{"formula": "LaSi2TaO8", "sg": "#119", "case": "neutral O vacancy (VO) (site 1 of 2), 36-atom supercell, referenced to the pure elements", "xc": "GGA-PBE", "remark": "doubtful: it includes the strain energy of another functional's geometry", "formation enthalpy [eV]": 5.13}
{"formula": "Al3BP4", "case": "sheet", "xc": "PET-OMAD-S+D3(BJ) (machine-learned potential)", "average in-plane Young's modulus of the sheet [N/m]": 66.82}
{"formula": "TaCo2Cu", "sg": "P3m1", "case": "(11-20) surface, 8.0 Å film", "xc": "r²SCAN", "near-Fermi-level density of states (DOS, window half-width ≈ 0.2 eV) [states/eV per atom]": 0.907, "spin polarization ratio near the Fermi energy [%]": -25.97, "largest local magnetic moment (spin contribution) [Bohr magnetons]": 1.945}
{"formula": "GeSc2Te4(100) slab", "sg": "#119", "case": "8.7 Å slab", "xc": "LDA", "E_vac − E_CBM [eV]": 4.49}
{"formula": "Nb4TiN5", "sg": "I4/mmm", "xc": "GGA-PBE", "E_form [eV/atom]": -1.13}
{"formula": "CsMgCl3(10-10) slab", "sg": "#194", "case": "6.2 Å slab", "measured": "bulk CsMgCl3 (P63/mmc): band gap = 8.5 eV", "xc": "PBE0@PBE", "computed E_g^dir [eV]": 7.065}
{"formula": "Pb4S3O", "sg": "#6", "xc": "LDA", "remark": "doubtful: it includes the strain energy of another functional's geometry", "E_form [eV/atom]": -0.65}
{"formula": "ordered In0.5Al0.5P0.5Sb0.5", "sg": "#25", "case": "Pb substitutional on In (PbIn), 1/8 substitution", "xc": "GGA-PBE", "cell parameter a [angstrom]": 4.240, "unit-cell parameter b [angstrom]": 4.365, "c [angstrom]": 6.123, "average distance from the impurity site to the 4 nearest atoms [angstrom]": 2.854, "volume change per atom [%]": 1.311}
{"formula": "BaNi2P2", "sg": "#139", "xc": "GGA-PBE", "E_form [eV/atom]": -0.79}
{"formula": "Y2PtZn(110) slab", "sg": "#123", "case": "12.6 Å slab", "xc": "GGA-PBE", "work function Φ [eV]": 3.41}
{"formula": "güggenite (MgCu2O3)", "case": "(010) surface plane, 9.5 Å slab", "xc": "GGA-PBE", "remark": "doubtful", "net spin moment [μB/atom]": 0.12}
{"formula": "ordered AlSb0.75As0.25", "sg": "#215", "xc": "PET-OMat-S (machine-learned potential)", "K_0 [GPa]": 52}